Computed values

ZnCdTe (Zn fraction 0.375) (P63mc), random solid solution
functional: r2SCAN+rVV10
mean atomic volume: 32.0 Å³/atom

Y3Ru0.25Rh0.75 (Pnma), random alloy
functional: r2SCAN meta-GGA
mean atomic volume: 27.2 Å³/atom

Hg0.114Cd0.886Te (F-43m), random alloy
functional: r2SCAN+rVV10
mean atomic volume: 34.6 Å³/atom

BaSrSiO4 (Pnma), random alloy
functional: r2SCAN meta-GGA
remark: The cell didn't keep the structure that is given, since the atoms of one kind of site moved 0.28 Å together, so its values are those of a distorted form
mean atomic volume: 15.1 Å³/atom

Cu3SbSe3 (Pnma)
functional: r2SCAN meta-GGA
mean atomic volume: 20.7 Å³/atom
measured: volume = 20.70 Å³/atom (diffraction)

As2KPb2Rb (P3m1)
functional: r2SCAN+rVV10
mean atomic volume: 33.5 Å³/atom

GaNTi2 MAX phase
functional: r2SCAN meta-GGA
mean atomic volume: 12.9 Å³/atom

Ni1.5Rh0.5Ge (Pnma), random alloy
functional: r2SCAN meta-GGA
mean atomic volume: 12.3 Å³/atom

pyrochlore Y2Ti2O7 (Fd-3m)
functional: r2SCAN meta-GGA
mean atomic volume: 11.7 Å³/atom
measured: volume = 11.70 Å³/atom (293 K, diffraction)

Ni3Si0.25Fe0.75 (Pm-3m), random solid solution
functional: r2SCAN meta-GGA
mean atomic volume: 10.8 Å³/atom

double perovskite Ba2CaO6Os
functional: r2SCAN meta-GGA
mean atomic volume: 14.6 Å³/atom
measured: volume = 14.60 Å³/atom (diffraction)

PbTeSe (Se fraction 0.629) (Fm-3m), random solid solution
functional: r2SCAN+rVV10
mean atomic volume: 30.9 Å³/atom

Ge(Se0.104S0.896)2 (Fdd2), random solid solution
functional: r2SCAN+rVV10
mean atomic volume: 25.8 Å³/atom

Zn0.625Cu0.375WO4 (P2/c), random alloy
functional: r2SCAN meta-GGA
mean atomic volume: 11.0 Å³/atom

Cu2GeTe3 (Imm2)
functional: r2SCAN+rVV10
mean atomic volume: 26.4 Å³/atom

V0.25Ti0.75O2 (Pnma), random solid solution
functional: r2SCAN+U
mean atomic volume: 11.3 Å³/atom